In the lab, TiO2 (Pbca) shows a volume of 10.72 Å³/atom (diffraction). brookite titanium dioxide in Pbca was studied in Buckingham (force field), where its cell volume per atom equals 10.6 Å3/atom. Within PBEsol, Zr₂GaBi intermetallic in Amm2 is found to have a cell volume per atom of 21.5 Å3/atom. Within MACE-MPA-0+D3(BJ) (machine-learned potential), titanium vanadium oxide (TiVO₄) in Pmn2₁ is found to have a cell volume per atom of 11.5 Å3/atom. Within r2SCAN, lead strontium titanium oxide (PbSrTi₂O₆) in P4/mmm is found to have a cell volume per atom of 12.1 Å3/atom. wurtzite aluminum phosphide was studied in SevenNet-l3i5 (machine-learned potential), where its cell volume per atom equals 20.9 Å3/atom. As measured, ScB12 (Fm-3m) has a volume of 7.80 Å³/atom (diffraction). ScB12 in Fm-3m was studied in PBEsol, where its cell volume per atom equals 7.7 Å3/atom. Within SevenNet-l3i5+D3(BJ) (machine-learned potential), MgZnSSe in P3m1 is found to have a cell volume per atom of 22.6 Å3/atom. As measured, AlSb (F-43m) has a volume of 28.86 Å³/atom (diffraction). Within PET-OMAD-S+D3(BJ) (machine-learned potential), AlSb in F-43m is found to have a cell volume per atom of 28.2 Å3/atom. In experiments on Fe (Im-3m), the volume is 11.64 Å³/atom (10 K, diffraction). hcp iron in P6₃/mmc was studied in SevenNet-l3i5 (machine-learned potential), where its cell volume per atom equals 10.3 Å3/atom. Within PBE+D3(BJ), TiSnS₃Se in Pm is found to have a cell volume per atom of 21.2 Å3/atom. Mn₂Co intermetallic in Fmmm was studied in PBEsol, where its cell volume per atom equals 10.6 Å3/atom. hafnium zirconium nitride (HfZr₃N₄) in Fmmm was studied in PET-MAD-S 1.6 (machine-learned potential), where its cell volume per atom equals 12.0 Å3/atom. Within PET-OMAD-S+D3(BJ) (machine-learned potential), Bi₂OS₂ in P4/nmm is found to have a cell volume per atom of 20.7 Å3/atom. Within PET-OMat-S (machine-learned potential), tin germanide (SnGe₂) in C2/m is found to have a cell volume per atom of 27.9 Å3/atom. Within PBE, vanadium niobium oxide (VNbO₄) in I4̄m2 is found to have a cell volume per atom of 12.4 Å3/atom. calcium osmium hydride (Ca₂OsH₆) in Fm3̄m was studied in PBEsol, where its cell volume per atom equals 10.1 Å3/atom. Within SevenNet-l3i5 (machine-learned potential), Hf₂PbSi₃N₈ in Pm is found to have a cell volume per atom of 13.6 Å3/atom. Within PET-OMAD-S (machine-learned potential), Al₄In₄Sb₇As in Fmm2 is found to have a cell volume per atom of 30.8 Å3/atom. Within EAM (force field), L12 AlCu3 in Pm-3m is found to have a cell volume per atom of 12.0 Å3/atom. RhAl3 in Pm-3m was studied in PBEsol, where its cell volume per atom equals 14.2 Å3/atom. As measured, BaFCl (P4/nmm) has a volume of 23.56 Å³/atom (diffraction). matlockite-type BaFCl in P4/nmm was studied in PBE, where its cell volume per atom equals 24.0 Å3/atom. SiGe₃ in Cm was studied in r2SCAN, where its cell volume per atom equals 23.0 Å3/atom. vacancy-ordered double perovskite Rb2SnBr6 in Fm-3m was studied in MACE-MPA-0 (machine-learned potential), where its cell volume per atom equals 37.4 Å3/atom. Within PBEsol, gallium aluminum indium oxide (Ga₂AlInO₆) in R3 is found to have a cell volume per atom of 10.1 Å3/atom.